First-principles data

formula & space group & system & functional & remark & result & measured \\
\hline
Sc$_3$Ga$_2$Al$_2$N$_7$ & R3m, rhombohedral & - & vdW-DF2 & - & calculated lowest direct bandgap 1.428 eV & - \\
C$_3$Si & Pmma, orthorhombic & +1.5% isotropic strain within the (001) plane & GFN1-xTB (tight binding) & - & calculated lowest direct bandgap 1.970 eV & - \\
NiAs-type BaO & P6$_3$/mmc, hexagonal & -3% isotropic strain within the (10$\bar{1}$0) plane & HSE06 hybrid DFT & - & calculated lowest direct bandgap 3.764 eV; E$_{strained}$ − E$_{unstrained}$ 16.86 meV per atom; direction-averaged in-plane stress σ$_{ip}$ (positive for tension) -4.388 GPa & unstrained BaO (NaCl type, Fm-3m): smallest direct gap = 3.98 eV (single crystal, 2 K, direct gap at X point) \\
C$_4$H$_6$AuF$_6$N$_2$P & Pa$\bar{3}$, cubic & under uniaxial strain of -1% in the [110] direction & HISS+SOC & - & calculated lowest direct bandgap 6.028 eV & - \\
α-SnS & Pnma, orthorhombic & - & LC-ωPBE & - & calculated lowest direct bandgap 5.926 eV & smallest direct gap = 1.39 eV (alpha-SnS, orthorhombic Pnma, single crystal, 27 K, spectroscopic ellipsometry) \\
C5FeSe5 & C2/c & - & HSE06 hybrid DFT & - & calculated lowest direct bandgap 2.419 eV; harmonic mean of the directional hole effective masses 1.085 m_e & - \\
C$_6$H$_{12}$N$_2$O$_4$ & P$\bar{1}$, triclinic & - & HSE06+D3 & - & calculated lowest direct bandgap 4.941 eV & - \\
Bi$_2$InGaC$_2$O$_2$ & P3m1, trigonal & - & HSE06 hybrid DFT & - & calculated lowest direct bandgap 1.671 eV & - \\
C$_6$H$_{14}$N$_2$ & P2$_1$/c, monoclinic & +1.5% isotropic strain within the (001) plane & rVV10 & - & calculated lowest direct bandgap 4.282 eV & - \\
Rb$_2$Si$_2$Se$_5$ & C2/c, monoclinic & - & GW (G₀W₀@PBEsol) & - & calculated lowest direct bandgap 3.847 eV & - \\
SbCl$_5$ & P6$_3$/mmc, hexagonal & - & DD-RSH-CAM & - & calculated lowest direct bandgap 5.218 eV & - \\
Hg$_3$Mg$_5$S$_7$Se & P3m1, trigonal & - & r2SCAN meta-GGA & - & calculated lowest direct bandgap 0.946 eV & - \\
AlSe2 & P-1 & - & HSE12s & - & calculated lowest direct bandgap 1.935 eV & - \\
SnPb$_4$Se$_5$ & R$\bar{3}$m, rhombohedral & under uniaxial strain of +1.2% in the [1$\bar{1}$00] direction & HSE06 hybrid DFT & - & calculated lowest direct bandgap 0.582 eV & - \\
Li$_4$CdN$_2$ & C2/m, monoclinic & +2.4% isotropic strain within the (0001) plane & PBE0-1/3 & - & calculated lowest direct bandgap 3.807 eV; median of the optical transition energies 6.598 eV & - \\
Sr2ZnPBi & Cmc21 & at 4 GPa & HSE12 & - & calculated lowest direct bandgap 0.626 eV & - \\
CoBiS3 & C2/m & - & LDA (VWN) & doubtful: the gap is so narrow that the bands may be crossed or inverted & calculated lowest direct bandgap 0.182 eV & - \\
Sn3Si2 & Imma & - & LAK & doubtful: the gap is so narrow that the bands may be crossed or inverted & calculated lowest direct bandgap 0.060 eV & - \\
Na$_4$HgP$_2$ & R$\bar{3}$m, rhombohedral & - & HSE06 hybrid DFT & - & calculated lowest direct bandgap 1.813 eV & - \\
Cs$_2$BaZn$_2$S$_4$ & C2/m, monoclinic & with the lattice vectors of Cs$_2$BaZn$_2$Se$_4$ & DD-RSH-CAM & - & calculated lowest direct bandgap 4.015 eV & - \\
NiGeO$_3$ & R$\bar{3}$, rhombohedral & with the lattice vectors of NiTiO$_3$ & HSE06 hybrid DFT & doubtful: two programs disagree under PBEsol & calculated lowest direct bandgap 4.560 eV & - \\
wurtzite InAs & - & shear strain of +4.5% between the [0001] and [1$\bar{1}$00] directions & TM & doubtful: the gap is so narrow that the bands may be crossed or inverted & calculated lowest direct bandgap 0.105 eV & InAs (wurtzite, P63mc): band gap = 0.48 eV (nanostructure, 10 K, polarized photocurrent spectroscopy) \\
ZnIn$_4$P$_4$S & R3m, rhombohedral & - & SCAN & - & calculated lowest direct bandgap 0.904 eV & - \\
Rb$_3$SbF$_6$ & R3, rhombohedral & - & DSH & - & calculated lowest direct bandgap 8.318 eV & - \\
Ba$_2$Pb$_4$TiO$_8$ & I4/mmm, tetragonal & - & HSE06 hybrid DFT & - & calculated lowest direct bandgap 1.327 eV; median of the optical transition energies 5.276 eV & - \\
Li$_8$SnGeO$_8$ & Amm2, orthorhombic & shear strain of +1.5% between the [010] and [001] directions & evGW@r2SCAN & - & calculated lowest direct bandgap 6.799 eV; median of the optical transition energies 13.61 eV & - \\
MgHg$_2$Be$_2$S$_5$ & I$\bar{4}$m2, tetragonal & with the lattice vectors of MgHg$_2$Be$_2$Se$_5$ & B3LYP & - & calculated lowest direct bandgap 2.268 eV & - \\
wurtzstannite Cu$_2$ZnSiSe$_4$ & - & under biaxial strain of +2% in the (010) plane, other dimensions fixed & r2SCANh & - & calculated lowest direct bandgap 1.424 eV & unstrained Cu2ZnSiSe4 (wurtz-stannite, Pmn21): smallest direct gap = 2.35 eV (300 K) \\
PbS & P6$_3$mc, hexagonal & -1% isotropic strain within the (0001) plane & r2SCAN0 & - & calculated lowest direct bandgap 1.738 eV & unstrained PbS (rocksalt, Fm-3m): smallest direct gap = 0.41 eV (300 K, direct) \\
4H-SiC & P6$_3$mc, hexagonal & initial structure: P63mc, variant 2 & r2SCAN meta-GGA & - & calculated lowest direct bandgap 3.776 eV & SiC (3C, F-43m): smallest direct gap = 6.0 eV (298 K) \\
Sr$_2$SiPtO$_6$ & I4/m, tetragonal & - & HSE06 hybrid DFT & - & calculated lowest direct bandgap 1.960 eV & - \\
CdPb$_4$Se$_5$ & I4/mmm, tetragonal & - & HSE06 hybrid DFT & - & calculated lowest direct bandgap 1.073 eV; harmonic mean of the directional hole effective masses 0.224 m_e & - \\